Computed values

| Crystal | Symmetry | Theory | Remark | Formation energy [eV/atom] | measured |
|---|---|---|---|---|---|
| YSeF (yttrium selenide fluoride) | Pnma | r2SCAN | doubtful | -3.22 | - |
| In₆GaSb₂As₅ | R3m | PET-OMat-S (machine-learned potential) | - | -0.17 | - |
| ScTlGeCl6 | P312 | PBEsol | - | -1.50 | - |
| Mo₅W₃ | Im3̄m | revTPSS | doubtful: it includes the strain energy of another functional's geometry | 0.00 | - |
| PdFe₃O | Pm3̄m | SCAN | - | -0.39 | - |
| In2Ga5Sb7 | R3m | PBEsol | - | -0.09 | - |
| PdCu2Sn2 | P-6m2 | r2SCAN | - | -0.08 | - |
| Ti3NbN2 | Imm2 | r2SCAN | - | -1.32 | - |
| AlNbO4 | Cmmm | SCAN+rVV10 | - | -3.16 | - |
| RuCuZn | P4/nmm | LAK | doubtful: it includes the strain energy of another functional's geometry | -0.05 | - |
| Al₂Ga₃As₄Sb | R3m | PET-OMAD-S (machine-learned potential) | - | -0.30 | - |
| ZnCaBa | P4/nmm | PET-OMAD-S (machine-learned potential) | - | -0.11 | - |
| TaNbAu3 | Cmcm | r2SCAN+SOC | doubtful: it includes the strain energy of another functional's geometry | -0.14 | - |
| δ′-niobium mononitride | - | HSE06 | doubtful: it includes the strain energy of another functional's geometry | -1.32 | NbN (hexagonal): formation enthalpy = -55.9 kcal/mol (298 K) |
| InAl₂Y₆Cd₃ | Immm | HSE06 | - | -0.48 | - |
| AlPS₂Te₂ | P1 | r2SCAN | - | -0.39 | - |
| Rh₄S₃OCl₄ | P3m1 | BEEF-vdW | doubtful: it relaxed to a cell whose proportions differ from the given one's by over 8% | -0.60 | - |
| Pd₂Fe₂Cr | I4/mmm | PBEsol | doubtful | 0.06 | - |
| BaGa2As2O7 | R32 | r2SCAN | - | -2.02 | - |
| AuRb₂I | R3m | PBEsol | - | -0.83 | - |
| RuRhZnSn | F-43m | r2SCAN+SOC | - | -0.33 | - |
| ScCsFr₂F₆ | I4/m | PET-MAD-S 1.6 (machine-learned potential) | - | -3.55 | - |
| Co₂Si (dicobalt silicide) | Fm3̄m | PBEsol | - | -0.20 | Co2Si (Pnma): formation enthalpy = -123 kJ/mol (give or take 0.021, at 298 K, by Knudsen effusion mass spectrometry) |
| VCdO₃ | Cmcm | PBEsol | - | -1.87 | - |